Simulation summary

formula & symmetry & system & theory & remark & result & experiment \\
\hline
NaCl-type LiI & - & - & vdW-DF-cx & - & calculated bandgap 4.41 eV & band gap = 5.9 eV \\
AlB2-type ScB$_{2}$ & - & - & PBE+D3 & - & enthalpy of formation -0.92 eV per atom & formation enthalpy = -307 kJ/mol (AlB2 type, solution calorimetry) \\
Tl2S & R3 & on the r2SCAN+rVV10 structure & LC-ωPBE & - & calculated lowest direct bandgap 5.21 eV & band gap = 1.12 eV (anti-CdI2-type superstructure, optical absorption) \\
normal spinel MgAl$_{2}$O$_{4}$ & - & - & revPBE+D3 & the highest of several & LO(Γ) frequency 838 cm^-1 & - \\
jalpaite Ag$_{3}$CuS$_{2}$ & - & - & AM05 & - & a-axis lattice constant 8.398 Å; c lattice constant 11.876 Å & a = 8.663, c = 11.743 Å (jalpaite) \\
filled skutterudite PrFe$_{4}$P$_{12}$ & - & - & optB88-vdW & - & enthalpy of formation -0.61 eV per atom & - \\
KF & Fm-3m, #225 & - & vdW-DF-cx & - & single-crystal elastic constant C33 66.4 GPa; single-crystal elastic constant C44 12.6 GPa; single-crystal elastic constant C66 12.6 GPa & C44 = 12.65 GPa (single crystal, 240 K) \\
Ba$_{2}$SmInTe$_{5}$ & Cmc2$_{1}$, #36 & on the r2SCAN+rVV10 structure & r2SCAN+rVV10 with independent particles and HSE06's gap, where absorption reaches 1 per μm & 4f levels left out & calculated E$_{g}$ (optical) 1.50 eV & - \\
orthorhombic perovskite SmScO$_{3}$ & - & - & revTPSS & - & shear modulus (isotropic average) 85.6 GPa; orientation-averaged Young's modulus 220 GPa; polycrystalline Poisson's ratio ν 0.285; single-crystal elastic constant C11 299 GPa; single-crystal elastic constant C12 116 GPa; single-crystal elastic constant C13 129 GPa & - \\
Cr5Ge3 & I4/mcm & - & PBE0 & - & enthalpy of formation -0.05 eV per atom & - \\
AgBiP2S6 & P-1 & - & BLYP & it relaxed far from the starting structure & enthalpy of formation -0.25 eV per atom & - \\
BaCuB$_{2}$O$_{5}$ & C2, #5 & - & revPBE+D3 & in its own antiferromagnetic order & magnetization M 0.00 μ_B/atom & - \\